## SnGe<sub>2</sub>C<sub>3</sub> (Imm2)
PBE0 results
calculated smallest direct gap: 3.133 eV

## TaKS<sub>3</sub> (R3c)
PBE0@PBE results
calculated smallest direct gap: 2.163 eV

## ordered Ba<sub>0.5</sub>Sr<sub>0.5</sub>TiO<sub>3</sub> (Amm2)
GW (G0W0 from PBE) results
calculated smallest direct gap: 3.815 eV
observed: Ba0.5Sr0.5TiO3 (alloy, Pm-3m): smallest direct gap 3.96 eV (film, optical transmittance)

## TiO<sub>2</sub> (P6<sub>4</sub>22)
hybrid DFT (HSE06) results
calculated smallest direct gap: 5.158 eV
observed: TiO2 (anatase, I41/amd): smallest direct gap 3.98 eV (experiment quoted from earlier work)